Calculated properties

Within PBEsol, YSc2InN4 (space group P2/m) is found to have a minimum distance from N to its nearest neighbors of 2.231 Å and a largest N–ligand distance in the first coordination shell of 2.393 Å.
Fe5Co2PdNi2 (space group P4/mmm) was studied in PBE, where its cell parameter a equals 2.975 Å, its unit-cell parameter c equals 13.55 Å, its mass density equals 8.594 g/cc, its average distance from each atom to its closest neighbor equals 2.479 Å, its minimum distance from Ni to its nearest neighbors equals 2.462 Å and its largest Ni–ligand distance in the first coordination shell equals 2.629 Å.
Within PBE+D3(BJ), Mo1 Se4 Ta1 (space group #8) (+1% biaxial strain in the (100) plane) is found to have an electronic DOS in a window of about ±0.2 eV centered on the Fermi energy of 0.521 states/eV per atom, a strain energy of 2.485 meV per atom and an average in-plane stress (tensile positive) of 2.025 GPa.
ScBN2 (space group P-62m) was studied in r2SCAN+rVV10, where its mass density equals 3.245 g/cc, its average distance from each atom to its closest neighbor equals 1.628 Å, its cell parameter a equals 5.244 Å, its unit-cell parameter c equals 5.402 Å and its avg. NN distance at the Sc site (3 neighbors) equals 2.042 Å.
Within PBE, Ag2 Br1 Cl2 Li1 (space group #156) (+3% biaxial strain in the (0001) plane, other dimensions held) is found to have an effective mass of electrons of 0.32 m0.
Within SevenNet-l3i5 (machine-learned potential), Ge1 S1 Se1 Sn1 (space group #156) (remark: without LO-TO splitting) is found to have an ω<sub>max</sub>(Γ) of 250 cm^-1.
Within PBE, C8 Si7 Ti1 (space group #156) (remark: doubtful: it includes the strain energy of another functional's geometry) is found to have an enthalpy of formation of -0.22 eV per atom.
Within PBEsol, Sr2ZrSnO6 (space group Pmm2) is found to have an effective mass of electrons of 0.30 m0.
Ba2ZrTiO6 (space group Pmm2) was studied in PBE, where its effective mass of electrons equals 0.75 m0.
Cl2 P2 Ti2 Zn1 (space group #8) was studied in PET-OMat-S (machine-learned potential), where its lowest zone-centre optic mode frequency (negative when imaginary) equals 80.24 cm^-1.
Within CHGNet 0.3.0 (machine-learned potential), Al1 As3 In3 N1 (space group #156) (remark: without LO-TO splitting) is found to have an ω<sub>max</sub>(Γ) of 484 cm^-1.
Within MACE-MPA-0 (machine-learned potential), hcp Co (+1% biaxial strain in the (0001) plane) is found to have an atomic volume of 11.0 Å^3/atom. Experimentally, unstrained Co (P63/mmc) has a volume of 11.08 Å³/atom (diffraction).